Compound; Space group; Theory; Remark; Result; measured
orthorhombic SmBiW2O9; Pnma; vdW-DF2; 4f levels left out; calculated E_gap 2.87 eV; -
orthorhombic Ba2InSbSe5; Cmc21; r²SCAN+D4; -; "lattice parameter along the a axis 4.308 Å; b-axis lattice constant 19.093 Å; lattice parameter c 13.203 Å"; a = 4.305, b = 18.968, c = 13.034 Å (153 K, X-ray diffraction, on the paper's own axes)
CrF2; P21/c; BLYP; in its own antiferromagnetic order; total magnetic moment per atom 0.00 Bohr magnetons per atom; -
L12-ordered Fe3Pt; -; PBEsol; -; "site-resolved spin magnetic moment of Fe 2.16 Bohr magnetons; site-resolved spin magnetic moment of Pt 0.04 Bohr magnetons"; ordered moment 2.7 μB (for Fe), ordered moment 0.5 μB (Cu3Au type, for Pt, 4.2 K, atomically ordered)
spinel CdCr2Se4; Fd-3m; vdW-DF3-opt2; -; formation enthalpy -0.52 eV atom⁻¹; -
MoPt2-type VPt2; Immm; BLYP; -; volume per atom 15.5 Å³/atom; volume 14.39 Å³/atom (diffraction)
orthorhombic osmium sesquisilicide; Pbcn; MS2; -; formation enthalpy -0.28 eV atom⁻¹; formation enthalpy -49.5 kcal/mol (298 K)
diopside (calcium magnesium metasilicate); C2/c; vdW-DF2, Reuss's bound, as under hydrostatic pressure; -; incompressibility 99 GPa; bulk modulus 108 GPa (diopside, Reuss average from single-crystal elastic constants)